Simulation summary

NaBP2O7 (#14) was studied in r²SCAN+rVV10, where its volume equals 11.9 Å³/atom.
Within HSE06, PbZrS3 (#62) is found to have a theoretical band gap of 1.49 eV.
Within HSE06, BiTe2Br4 (#2) is found to have a theoretical band gap of 1.42 eV.
Li4FeSb2 (#129) was studied in r2SCAN, where its density equals 4.13 g/cm³, its energy above competing phases equals 85 meV/atom and its cohesive energy equals 2.78 eV/atom.
Within PBEsol, quasi-harmonic to first order, PdAg5HgIn (#123) is found to have a mean linear thermal expansion at 300 K by PBEsol of 18.5 10⁻⁶/K, a mean Grüneisen parameter at 300 K by PBEsol of 2.73 and a thermal pressure coefficient at 300 K by PBEsol of 6.45 MPa/K.
SrGe2P2 (P42mc) was studied in r2SCAN, where its formation energy equals -0.57 eV/atom.
Within linear response in r²SCAN, TiTaRu2 (R-3m) is found to have an electron-phonon coupling λ of 0.89.
Y3Ru2Ge3 (#63) was studied in r2SCAN, where its spin polarisation of the current, negative for the minority spin equals 0.0 %, its lowest plasma frequency of any direction equals 1.72 eV, its highest plasma frequency of any direction equals 2.79 eV, its resistivity times mean free path equals 34.0 10⁻¹⁶ Ω m², its resistivity times mean free path, along the best axis equals 21.8 10⁻¹⁶ Ω m² and its resistivity times mean free path, along the worst axis equals 50.4 10⁻¹⁶ Ω m².
Within r²SCAN+rVV10, ZrSnF6 (#13) is found to have a volume of 13.4 Å³/atom. When it is measured, the volume is 13.83 Å³/atom (295 K, diffraction).
NiAl (#198) was studied in r2SCAN, where its phonon-limited resistivity at 300 K equals 22.4 μΩ cm. In experiments on NiAl (Pm-3m), the resistivity is 9.3 μΩ cm (300 K).
Na4MgCr3O12 (Ia-3) was studied in Boltzmann equation in r²SCAN, where its share of the lattice thermal conductivity that is tunnelling between modes at 300 K by the Boltzmann equation in r2SCAN equals 60 %, its mean lattice thermal conductivity in r2SCAN at 300 K equals 1.12 W/(m K), its ratio of the best direction's lattice thermal conductivity to the worst's at 300 K by the Boltzmann equation in r2SCAN equals 1.00, its lattice thermal conductivity in its worst direction at 300 K by the Boltzmann equation in r2SCAN equals 1.12 W/(m K) and its mean width of the phonons, as a share of their frequency, at 300 K by the Boltzmann equation in r2SCAN equals 5.3 %.
MgPo (#216) (temperature: 300) was studied in Boltzmann equation in PET-MAD (on a structure that the potential relaxed and DFT didn't), where its mean lattice thermal conductivity at 300 K by the Boltzmann equation in a learned potential equals 13.40 W/(m K), its lattice thermal conductivity in its best direction at 300 K by the Boltzmann equation in a learned potential equals 13.40 W/(m K), its lattice thermal conductivity in its worst direction at 300 K by the Boltzmann equation in a learned potential equals 13.4 W/(m K), its ratio of the best direction's lattice thermal conductivity to the worst's at 300 K by the Boltzmann equation in a learned potential equals 1.00, its mean lattice thermal conductivity with one isotope of each element at 300 K by the Boltzmann equation in a learned potential equals 13.40 W/(m K) and its mean width of the phonons, as a share of their frequency, at 300 K by the Boltzmann equation in a learned potential equals 1.3 %.
Within r2SCAN, Zr5Co3Cu (#107) is found to have a formation energy of -0.23 eV/atom.
Within G₀W₀@r²SCAN (with r²SCAN's spin-orbit coupling added), CaBiO2Cl (#63) is found to have a theoretical least direct gap by G0W0 with spin-orbit coupling of 5.12 eV and a theoretical excess of the least direct gap over the band gap by G0W0 with spin-orbit coupling of 0.04 eV.
Within r2SCAN, BaNF (C2/m) is found to have a density of 4.95 g/cm³, an energy above competing phases of 47 meV/atom, a cohesive energy of 4.94 eV/atom and a states at Fermi level of 0.27 per eV per atom.
Within PBE, LuZn3Sn (#107) is found to have a formation energy of -0.24 eV/atom.